With LDA, we obtain for In2RuLi (space group Fm-3m, no. 225) a volume per atom of 16.2 Å³ per atom. In experiments on In2RuLi (Fm-3m), the volume is 16.69 Å³/atom (diffraction).
With revPBE, we obtain for NiCoFe2B2 (space group Fmm2, no. 42) ((001) biaxial strain, ε∥ = +2.25%, ε⊥ = 0) a net magnetic moment μ of 0.85 μB/atom.
Calculations on Ba2ZrTiO6 (space group Fm-3m) (started as R3m) with AM05 yield a volume per atom of 13.6 Å³ per atom.
Calculations on ordered Si0.5Ge0.5 (space group Cm, no. 8) (under biaxial strain of +0.8% in the (010) plane) with HSE06 yield a calculated lowest direct bandgap of 1.615 eV.
With r2SCAN, we obtain for InAgSTe (space group I2_12_12_1, no. 24) (-2.25% axial strain in the [010] direction) a calculated lowest direct bandgap of 0.612 eV.
With PBEsol, we obtain for CuNiRu (space group P3m1, no. 156) (in the CoNiCu lattice) an average nearest-neighbour interatomic distance of 2.430 Å and a ⟨d⟩ from the Ru site to its 12 NNs of 2.488 Å.
With PBEsol, we obtain for bixbyite-type V2O3 a DOS near EF (about ±0.4 eV) of 0.702 states/eV per atom, a spin polarisation in the vicinity of the Fermi level of 94.98 % and a largest atomic spin magnetic moment of 1.939 μ_B. When it is measured, the ordered moment is 0.4 μB (cubic bixbyite, for V, 4 K, neutron powder diffraction).
Calculations on InAlO3 (space group R3c) (+2% uniaxial strain along [1-100]) with PBEsol yield an energy relative to the unstrained structure of 3.516 meV/atom and a σ (uniaxial, tension positive) of 5.579 GPa.
With r2SCAN, we obtain for SnMgGe2N4 (space group Cm, no. 8) (under 20 GPa) (remark: doubtful) a hole effective mass (harmonic mean over directions) of 0.731 m₀.
Calculations on InCl (space group Pm-3m) with PET-MAD-S 1.6 (machine-learned potential) yield a volume per atom of 27.7 Å³ per atom. In experiments on InCl (P213), the volume is 29.56 Å³/atom (diffraction).
With PBEsol, we obtain for SnZrPb2O6 (space group Amm2, no. 38) a relative energy vs. Pmm2 ordering of -9.386 meV/atom.
With PBE+U, we obtain for Sr5Ni2BiO10 (space group I4/mmm) an E_f of -2.27 eV per atom.
With r²SCAN+rVV10, we obtain for GeAs2CS5 (space group P3m1, no. 156) a DOS near EF (about ±0.2 eV) of 0.442 states/eV per atom.
Calculations on AlB3N4 (space group Imm2) (at 1 GPa) with PBE+D3(BJ) yield a CBM effective mass of 0.76 m₀.
Calculations on VNbN2 (space group P3m1, no. 156) with PBE yield a frequency of the lowest Γ-point optical mode (negative values denote imaginary frequencies) of 120.3 cm⁻¹.
Calculations on NiAs-type ScTe (space group P6_3/mmc, no. 194) (under biaxial strain of +2% in the (0001) plane) with PBEsol (remark: doubtful) yield an average band velocity magnitude at EF of 3.465 10⁵ m/s.
Calculations on SnTiBa2O6 (space group P4/mmm, no. 123) (+1.5% axial strain in the [100] direction) with rigid-ion Morse (force field) yield a volume per atom of 13.5 Å³ per atom.
With SevenNet-l3i5 (machine-learned potential), we obtain for cubic AlLaO3 (space group Pm-3m, no. 221) a volume per atom of 11.1 Å³ per atom. In experiments on it, the volume is 11.11 Å³/atom (diffraction).
With PBE, we obtain for ordered Mg0.25Zn0.75O (space group P3m1, no. 156) (under biaxial strain of -2.4% in the (0001) plane) a frequency of the lowest Γ-point optical mode (negative values denote imaginary frequencies) of 72.74 cm⁻¹.
With PBEsol, we obtain for Bi3SbSe3Te3 (space group Cm) an a of 19.80 Å, a length of lattice vector b of 4.219 Å, a length of lattice vector c of 7.301 Å, a crystal density of 7.521 g/cm³, an average nearest-neighbour interatomic distance of 2.928 Å and a β angle of the conventional unit cell of 97.83 °.
Calculations on ordered In0.5Ga0.5P0.25As0.75 (space group Pm, no. 6) with r2SCAN (remark: doubtful: it includes the strain energy of another functional's geometry) yield an E_f of -0.41 eV per atom.
Calculations on ordered InSe0.75S0.25 (space group P3m1, no. 156) (under biaxial strain of -1% in the (0001) plane) with PBE+D3(BJ) yield a volume per atom of 28.3 Å³ per atom.
With r2SCAN, we obtain for TiSi2O6 (space group C2) a ⟨d⟩ from the Ti site to its 4 NNs of 1.809 Å.
Calculations on VNa4SiF12 (space group R-3m, no. 166) with optB86b-vdW (remark: doubtful) yield a DOS near EF (about ±0.4 eV) of 0.208 states/eV per atom and a spin polarisation in the vicinity of the Fermi level of 99.34 %.